Formula	Space group	Case	Method	Remark	Result	experiment
Nb4GeC2Sb	P-6m2, #187	-	optB88-vdW	-	calculated electronic band gap 0.00 eV	-
BaSrS2O8	R-3	-	MS-PBEl	-	formation energy -2.20 eV per atom	-
Sr2LiNS	P4/mmm, #123	-	PET-OMat-S (machine-learned potential)	-	formation energy -1.13 eV per atom	-
indium aluminum gallium sulfide In2AlGaS4	I-42m, #121	-	DFT-PBEsol	without LO-TO splitting	ω_max(Γ) 467 cm-1	-
calcium lanthanum zirconium oxide CaLa2ZrO6	R3, #146	-	mBEEF	doubtful	CBM effective mass 5.71 m₀	-
AgLi3KNBr2	R3m, #160	-	r2SCAN+SOC	doubtful: it includes the strain energy of another functional's geometry	energy relative to the composition-weighted average of KLi4NBr2 and KAg4NBr2 in their R-3m forms -37.9 meV/atom	-
Ti-Re-Ni compound Ti3ReNi2	P4/mmm, #123	ε_[100] = +1.5%, uniaxial	MACE-MPA-0 (machine-learned potential)	-	volume per atom 14.2 Å³/atom	-
zinc niobium fluoride ZnNbF6	P312, #149	under biaxial strain of +2.4% in the (0001) plane	PET-OMAD-S (machine-learned potential)	-	volume per atom 13.4 Å³/atom	-
B2PAs	I-42d	+0.8% biaxial strain in the (100) plane	PBE0-1/3	-	calculated minimum vertical band gap 3.222 eV	-
Ta-Ir compound TaIr	Cmmm, #65	using the VIr cell parameters	DFT-PBEsol	-	average nearest-neighbor distance ⟨d_NN⟩ 2.545 Å; average Ta-site bond length (11 nearest neighbors) 2.640 Å	-
lutetium copper silicide LuCuSi	P63mc, #186	-	DFT-HSE06	-	volume per atom 17.5 Å³/atom	LuCuSi (P63/mmc): volume = 17.33 Å³/atom (diffraction)
Ba-Rh-Cu compound BaRhCu2	R-3m, #166	-	DFT-r2SCAN	-	basal-plane resistivity due to electron-phonon scattering at 300 K 11.55 uOhm cm; c-axis electron-phonon resistivity at 300 K 50.22 uOhm cm; electron-phonon coupling constant λ 0.239; electron mean free path at 300 K 11.54 nm	-
sodium silver antimonide Na3Ag3Sb2	R-3m, #166	-	PBEsol+D3(BJ)	-	calculated electronic band gap 0.21 eV	-
potassium lithium arsenide K2LiAs	R3m, #160	-	WC	-	formation energy -0.40 eV per atom	-
NbZrSe2Te2	P2/m, #10	-	r2SCAN+D3(BJ)	without LO-TO splitting	ω_max(Γ) 263 cm-1	-
Au-Cu compound Au3Cu	P63/mmc, #194	-	vdW-DF-cx	-	volume per atom 16.2 Å³/atom	Au3Cu (Pm-3m): volume = 15.76 Å³/atom (diffraction)
MoReS3Te	P3m1, #156	-	r2SCAN+rVV10	-	formation energy -0.56 eV per atom	-
RbLiGa2S4	I-4	-	r2SCAN+D3(BJ)	-	calculated minimum vertical band gap 2.952 eV	-
body-centered cubic potassium	-	under biaxial strain of -2% in the (001) plane	DFT-r2SCAN	-	DOS within ~0.2 eV of E_F 0.706 states/eV per atom; mean Fermi velocity ⟨v_F⟩ 8.879 10⁵ m/s; Drude ħω_p (rms average over x, y and z) 4.253 eV; Drude ħω_p (ab-plane component) 4.253 eV; c-axis Drude plasma frequency 4.255 eV; ⟨ρλ⟩ (orientational average) 22.81 10⁻¹⁶ Ω m²	unstrained K (Im-3m): plasma energy = 3.9 eV, plasma energy = 3.84 eV (300 K, extrapolated from infrared, Drude fit from infrared); unstrained K (bcc, Im-3m): plasma energy = 3.72 eV (optical)
SnCdAgNaS4	I-4, #82	-	DD-r2SCANH+SOC	-	calculated electronic band gap 2.54 eV	-
Hf-Mo-Ru compound Hf3MoRu2	P4/mmm, #123	-	DFT-PBEsol	-	compression modulus 199 GPa	-
MoNbSeTe3	P3m1, #156	under biaxial strain of +1.5% in the (0001) plane	N12-SX	-	highest spin moment of any atom 0.357 Bohr magnetons	-
Rb2Ra2S3	C2/m	-	r2SCAN+D4	-	formation energy -1.77 eV per atom	-
scandium niobium oxide Sc3NbO	Pm-3m, #221	-	DFT-PBEsol	-	room-temperature resistivity 56.3 uOhm cm	-